Computed values

r²SCAN+U predicts that MnWO₄ (manganese(II) tungstate) (F-43m) has a maximum local magnetic moment of 4.04 Bohr magnetons, a J_s of 0.00 T and a magnetic energy difference ΔE = E_other − E_FM (lowest-energy other order) of -6.6 meV per magnetic atom. In the lab, MnWO4 (wolframite, monoclinic P2/c) shows an ordered moment of 4.5 μB (for Mn, 9 K, neutron diffraction).
DFT-r2SCAN gives Na3FeSnS5 (C222) a maximum local magnetic moment of 3.56 Bohr magnetons, a J_s of 0.00 T and a magnetic energy difference ΔE = E_other − E_FM (lowest-energy other order) of -364 meV per magnetic atom.
DFT-r2SCAN predicts that MnCo3N (Pm-3m) has a maximum local magnetic moment of 3.88 Bohr magnetons, a J_s of 1.87 T, an absolute value of the spin polarization at E_F of 15 % and a magnetic energy difference ΔE = E_other − E_FM (lowest-energy other order) of 213.9 meV per magnetic atom.
r²SCAN+U+rVV10 predicts that vanadium(IV) oxide(R) has a maximum local magnetic moment of 0.84 Bohr magnetons, a J_s of 0.40 T and a magnetic energy difference ΔE = E_other − E_FM (lowest-energy other order) of 6 meV per magnetic atom.
DFT-r2SCAN predicts that AsMn₂PoRb (I4mm) has a maximum local magnetic moment of 4.10 Bohr magnetons, a J_s of 0.00 T and a magnetic energy difference ΔE = E_other − E_FM (lowest-energy other order) of -330.6 meV per magnetic atom.
DFT-r2SCAN gives FeIr₃Y₂ (P6₃/mmc) a maximum local magnetic moment of 3.10 Bohr magnetons, a J_s of 0.00 T, an absolute value of the spin polarization at E_F of 0.0 % and a magnetic energy difference ΔE = E_other − E_FM (lowest-energy other order) of -56.2 meV per magnetic atom.
r²SCAN+U gives MnMoO₄ (manganese(II) molybdate) (F-43m) a maximum local magnetic moment of 4.01 Bohr magnetons, a J_s of 0.00 T and a magnetic energy difference ΔE = E_other − E_FM (lowest-energy other order) of -9 meV per magnetic atom.
r²SCAN+U predicts that CsFeO₂ (Cmce) has a maximum local magnetic moment of 3.64 Bohr magnetons, a J_s of 0.00 T and a magnetic energy difference ΔE = E_other − E_FM (lowest-energy other order) of -242.1 meV per magnetic atom. When CsFeO2 (Pbca) is measured, the ordered moment is 3.9 μB (for Fe, neutron powder diffraction).
DFT-r2SCAN gives MnGeF8 (Imm2) a maximum local magnetic moment of 2.29 Bohr magnetons, a J_s of 0.00 T and a magnetic energy difference ΔE = E_other − E_FM (lowest-energy other order) of -1 meV per magnetic atom.
DFT-r2SCAN gives CuFeS₂ (copper iron disulfide) (P-42m) (remark: the magnetic order is undecided) a maximum local magnetic moment of 3.21 Bohr magnetons and a J_s of 0.00 T. In experiments on CuFeS2 (chalcopyrite, tetragonal, I-42d), the ordered moment is 3.23 μB (for Fe, 300 K, powder neutron diffraction).
r²SCAN+rVV10 gives Cr₂Mg₃Mn₂Se₇ (Immm) a maximum local magnetic moment of 4.39 Bohr magnetons, a J_s of 0.00 T, an absolute value of the spin polarization at E_F of 0.0 % and a magnetic energy difference ΔE = E_other − E_FM (lowest-energy other order) of -33.2 meV per magnetic atom.
r²SCAN+U predicts that Cl₆Cs₂NiPd (P-3m1) has a maximum local magnetic moment of 1.67 Bohr magnetons, a J_s of 0.00 T and a magnetic energy difference ΔE = E_other − E_FM (lowest-energy other order) of -90.9 meV per magnetic atom.
DFT-r2SCAN gives EuOs₂P₂ (I4/mmm) a maximum local magnetic moment of 6.79 Bohr magnetons, a J_s of 0.90 T, an absolute value of the spin polarization at E_F of 35 % and a magnetic energy difference ΔE = E_other − E_FM (lowest-energy other order) of 10 meV per magnetic atom.
DFT-PBE predicts that MnSiB (Cmcm) has a maximum local magnetic moment of 1.40 Bohr magnetons, a J_s of 0.00 T, an absolute value of the spin polarization at E_F of 0.0 % and a magnetic energy difference ΔE = E_other − E_FM (lowest-energy other order) of -16 meV per magnetic atom.
DFT-r2SCAN gives Si₃TiV₂ (P6₃/mmc) a maximum local magnetic moment of 1.50 Bohr magnetons, a J_s of 0.00 T, an absolute value of the spin polarization at E_F of 0.0 % and a magnetic energy difference ΔE = E_other − E_FM (lowest-energy other order) of -61 meV per magnetic atom.
DFT-r2SCAN gives AgF₆NiRb₂ (Fm-3m) a maximum local magnetic moment of 1.32 Bohr magnetons, a J_s of 0.08 T, an absolute value of the spin polarization at E_F of 100 % and a magnetic energy difference ΔE = E_other − E_FM (lowest-energy other order) of 48 meV per magnetic atom.
r²SCAN+U predicts that FePO₄ (iron(III) phosphate) (Cc) has a maximum local magnetic moment of 3.85 Bohr magnetons, a J_s of 0.00 T and a magnetic energy difference ΔE = E_other − E_FM (lowest-energy other order) of -15 meV per magnetic atom. When FePO4 (Pnma) is measured, the ordered moment is 4.15 μB (for Fe, at 2 K, by neutron diffraction, on a powder).
r²SCAN+rVV10 predicts that Ag₂Br₆Re (R-3) has a maximum local magnetic moment of 1.90 Bohr magnetons, a J_s of 0.00 T and a magnetic energy difference ΔE = E_other − E_FM (lowest-energy other order) of -26 meV per magnetic atom.
r²SCAN+U gives MnTc(BO3)2 (R-3) a maximum local magnetic moment of 4.27 Bohr magnetons, a J_s of 0.24 T and a magnetic energy difference ΔE = E_other − E_FM (lowest-energy other order) of -77.5 meV per magnetic atom.
PBE+U predicts that Br₆FeNb (P-31m) (remark: the magnetic order is undecided) has a maximum local magnetic moment of 3.50 Bohr magnetons, a J_s of 0.12 T, an absolute value of the spin polarization at E_F of 100 % and a magnetic energy difference ΔE = E_other − E_FM (lowest-energy other order) of 1 meV per magnetic atom.
r²SCAN+U predicts that FeO (ferrous oxide) (C2/c) has a maximum local magnetic moment of 3.40 Bohr magnetons, a J_s of 0.00 T and a magnetic energy difference ΔE = E_other − E_FM (lowest-energy other order) of -53 meV per magnetic atom. As measured, FeO (Fm-3m) has an ordered moment of 4.03 μB (for Fe, for the composition Fe₀.₉₉O, at 8 K, by neutron diffraction, on a powder).
DFT-PBE gives MgO₃V (Cmcm) a maximum local magnetic moment of 0.69 Bohr magnetons, a J_s of 0.00 T and a magnetic energy difference ΔE = E_other − E_FM (lowest-energy other order) of -1 meV per magnetic atom.
DFT-PBE gives Co₂GaTa (Fm-3m) a maximum local magnetic moment of 1.03 Bohr magnetons, a J_s of 0.44 T, an absolute value of the spin polarization at E_F of 98 % and a magnetic energy difference ΔE = E_other − E_FM (lowest-energy other order) of 61 meV per magnetic atom.
PBE0 gives CsF₆Rb₂ (C2/m) a maximum local magnetic moment of 0.48 Bohr magnetons, a J_s of 0.06 T and a magnetic energy difference ΔE = E_other − E_FM (lowest-energy other order) of 0.0 meV per magnetic atom.
r²SCAN+U gives LiMnNiO₄ (Imma) a maximum local magnetic moment of 2.64 Bohr magnetons and a J_s of 0.70 T.
DFT-r2SCAN predicts that FeMnPt₂ (I4/mmm) has a maximum local magnetic moment of 4.01 Bohr magnetons, a J_s of 0.00 T, an absolute value of the spin polarization at E_F of 0.0 % and a magnetic energy difference ΔE = E_other − E_FM (lowest-energy other order) of -226 meV per magnetic atom.
r²SCAN+rVV10 predicts that ReCl₄ (rhenium(IV) chloride) (P-1) has a maximum local magnetic moment of 1.24 Bohr magnetons and a J_s of 0.00 T.
DFT-r2SCAN predicts that α-Eu₂GeS₄ has a maximum local magnetic moment of 6.85 Bohr magnetons, a J_s of 0.90 T and a magnetic energy difference ΔE = E_other − E_FM (lowest-energy other order) of 2 meV per magnetic atom.
PBE+U gives NaNiF₃ (sodium nickel trifluoride) (Pm-3m) a maximum local magnetic moment of 1.74 Bohr magnetons, a J_s of 0.00 T and a magnetic energy difference ΔE = E_other − E_FM (lowest-energy other order) of -59 meV per magnetic atom. Experiment gives NaNiF3 (perovskite, Pnma) an ordered moment of 2.2 μB (for Ni, neutron diffraction). Experiment gives NaNiF3 (phase not stated) a saturation moment per atom of 0.0118 μB (in a saturating field, 77 K, weak ferromagnetic moment of canted antiferromagnet).
DFT-r2SCAN gives Co₃LiMn₃P₄ (P-6m2) a maximum local magnetic moment of 2.91 Bohr magnetons, a J_s of 0.00 T, an absolute value of the spin polarization at E_F of 0.0 % and a magnetic energy difference ΔE = E_other − E_FM (lowest-energy other order) of -63.8 meV per magnetic atom.
DFT-r2SCAN predicts that GdHfRe4 (P63mc) has a maximum local magnetic moment of 7.07 Bohr magnetons, a J_s of 0.74 T, an absolute value of the spin polarization at E_F of 2 % and a magnetic energy difference ΔE = E_other − E_FM (lowest-energy other order) of 2 meV per magnetic atom.
DFT-PBE predicts that IrMn₃Si₄Y₂ (C2/m) has a maximum local magnetic moment of 2.00 Bohr magnetons, a J_s of 0.00 T, an absolute value of the spin polarization at E_F of 0.0 % and a magnetic energy difference ΔE = E_other − E_FM (lowest-energy other order) of -11 meV per magnetic atom.